formula	space group	system	functional	remark	formation energy [eV per atom]	experiment
NbCuRhAl	P4mm	-	r2SCAN+SOC	doubtful: it includes the strain energy of another functional's geometry	-0.48	-
sudburyite (PdSb)	P63/mmc	-	PET-OMat-S (machine-learned potential)	-	-0.42	-
tetragonal Co1 Ni1 Si2	P4/mmm	-	LDA	-	-0.47	-
δ-Al3Ni2	-	-	PBEsol	-	-0.63	formation enthalpy -282.6 kJ/mol (δ)
cubic Cl1 Cu4 I3	P-43m	-	PBEsol	-	-0.30	-
hexagonal Ag3 B2 La1	P6/mmm	-	PET-MAD-S 1.6 (machine-learned potential)	-	0.40	-
LaAl2Sb2	P-3m1	-	PET-OMat-S (machine-learned potential)	-	-0.36	-
hexagonal N3 Ta2 V1	P-6m2	-	LDA	-	-1.59	-
A15 Mo3Ge	-	-	PET-OMat-S (machine-learned potential)	-	-0.16	formation enthalpy -21 kJ/mol
cubic Ga1 In2	Fm-3m	-	PBEsol	-	0.05	-
rhombohedral Mo1 N1 Ti1	R3m	-	MACE-MPA-0 (machine-learned potential)	-	-0.83	-
tetragonal Ag1 Al1 Cu1 Ta1	P4mm	-	PBEsol	-	-0.07	-
rhombohedral Al3 Ba2 Ge3 H3 Sr1	R3	-	PBEsol	-	-0.56	-
tetragonal La1 Ru2 Si2	I4/mmm	-	PET-OMAD-S (machine-learned potential)	-	-0.86	-
tetragonal Br4 K2 Pd1	P4/mmm	-	LDA	-	-1.41	formation enthalpy -908.8 kJ/mol
cubic Al1 Au2 Hf1	Fm-3m	-	PBEsol	-	-0.55	-
trigonal C3 Hf2 Ti1	P-3m1	-	r²SCAN	-	-1.07	-
D022 VPt3	I4/mmm	-	r²SCAN	doubtful	-0.51	formation enthalpy -110 kJ/mol (direct synthesis calorimetry at 1473 K)
trigonal In2 N3 Sc1	P-3m1	-	PBEsol	-	-0.60	-
alpha-AlH3	-	-	LDA	-	-0.18	formation enthalpy -9.899 kJ/mol (powder, DSC)
orthorhombic N4 Ti3 Zr1	Cmmm	-	r²SCAN	-	-1.90	-
hexagonal Al1 C1 Ru1 W1	P-6m2	-	PET-MAD-S 1.6 (machine-learned potential)	-	0.02	-
hexagonal Hf1 Mo1 N2	P-6m2	-	SevenNet-l3i5 (machine-learned potential)	-	-1.03	-
orthorhombic Mo1 N2 W1	Imm2	-	PBEsol	-	-0.41	-
Ti2TaNbC4	P4/mmm	-	MACE-MPA-0 (machine-learned potential)	-	-0.78	-
tetragonal Al2 Ta1 Ti1	P4/mmm	superlattice with 1/1 periodicity	r²SCAN	-	-0.37	-
tetragonal C2 Nb1 Ta1	P4/mmm	-	r²SCAN	-	-0.71	-
δ-Pd2Al3	-	-	LDA	-	-0.82	-
CuAgAl2S4	I-4	-	LDA	-	-0.88	-
monoclinic Ba1 Br1 N1 Sr1	P2/m	-	LDA	doubtful: it includes the strain energy of another functional's geometry	-1.54	-
K4ZnAs2	R-3m	-	PBE+D3	-	-0.49	-
rhombohedral Al1 Ga1 N4 Sc2	R3m	-	PBEsol	-	-1.38	-